Computed values

Calculations on a neutral S vacancy (site 4 of 6) in a sheet of TiSnS3Se (36-atom cell) with HSE06 yield a theoretical widest gap near the Fermi level of 1.114 eV, a theoretical gap between filled and empty levels of 1.114 eV, a net spin moment of the cell of 2 μB and a largest spin moment on one atom of 0.551 μB.
With HSE06, we obtain for monoclinic ordered InP0.75As0.25 (Pm) a theoretical widest gap near the Fermi level of 1.108 eV and a theoretical gap between filled and empty levels of 1.108 eV.
With HSEsol, we obtain for neutral interstitial Te in tetragonal ordered Cd0.2Zn0.8Te (I-4) (30-atom supercell) a theoretical widest gap near the Fermi level of 1.744 eV and a theoretical gap between filled and empty levels of 1.744 eV.
Calculations on neutral interstitial Se in monoclinic ordered MoS0.6Se1.4 (Cm) (45-atom supercell) with HSE06+D3(BJ) yield a theoretical widest gap near the Fermi level of 1.425 eV and a theoretical gap between filled and empty levels of 1.425 eV.
Calculations on Cd replacing Bi in trigonal BiSb5Te9 (P3m1) (substituted fraction x = 1/4) with HSE06+D3(BJ) yield a theoretical widest gap near the Fermi level of 0.517 eV and a theoretical gap between filled and empty levels of 0.000 eV.
With HSE06, we obtain for Pb replacing Tl in rhombohedral TlAgNa2Cl6 (R3) (substituted fraction x = 1/4) a theoretical widest gap near the Fermi level of 2.073 eV and a largest spin moment on one atom of 0.112 μB.
With HSE06, we obtain for triclinic Ga2CdSe2Te2 (P1) a theoretical widest gap near the Fermi level of 2.000 eV and a theoretical gap between filled and empty levels of 2.000 eV.
With r2SCAN, we obtain for a nanosheet of AlCl3 a theoretical widest gap near the Fermi level of 6.308 eV and a theoretical gap between filled and empty levels of 6.308 eV.
With PBE0, we obtain for rhombohedral Y4Ba3O9 (R3) a theoretical widest gap near the Fermi level of 5.578 eV and a theoretical gap between filled and empty levels of 5.578 eV. As measured, it has a band gap of 5.59 eV (powder, diffuse reflectance).
Calculations on tetragonal SnGa4Sb2Se (I-42m) with HSE06 (remark: doubtful) yield a theoretical widest gap near the Fermi level of 0.558 eV and a theoretical gap between filled and empty levels of 0.558 eV.
Calculations on monoclinic BiTeO3I (P21/c) with r2SCAN+D4 yield a theoretical widest gap near the Fermi level of 2.830 eV and a theoretical gap between filled and empty levels of 2.830 eV.
With HSE06, we obtain for monoclinic Na2CS3 (C2/c) a theoretical widest gap near the Fermi level of 2.206 eV and a theoretical gap between filled and empty levels of 2.206 eV.
With vdW-DF2, we obtain for hexagonal ordered MoS1.5Se0.5 (P-6m2) a theoretical widest gap near the Fermi level of 0.777 eV and a theoretical gap between filled and empty levels of 0.777 eV. In the lab, MoS1.5Se0.5 (alloy, P63/mmc) shows an optical gap of 1.79 eV (1 layer, photoluminescence).
Calculations on Au replacing Mg in tetragonal ordered Mg0.4Cd0.2Zn0.4O (I-4m2) (substituted fraction x = 1/10) with HISS (remark: doubtful) yield a theoretical widest gap near the Fermi level of 1.425 eV.
With TASK, we obtain for Fe replacing Si in orthorhombic Cu2SiS3 (Cmc21) (substituted fraction x = 1/6) (remark: doubtful: the moment doesn't fit the electron count, so bands are partly filled on this k-mesh) a theoretical widest gap near the Fermi level of 0.506 eV and a theoretical gap between filled and empty levels of 0.000 eV. As measured, undoped Cu2SiS3 (phase not stated) has a band gap of 2.56 eV.
Calculations on Y3BiO6 (R-3) with r2SCAN yield a theoretical widest gap near the Fermi level of 3.152 eV and a theoretical gap between filled and empty levels of 3.152 eV.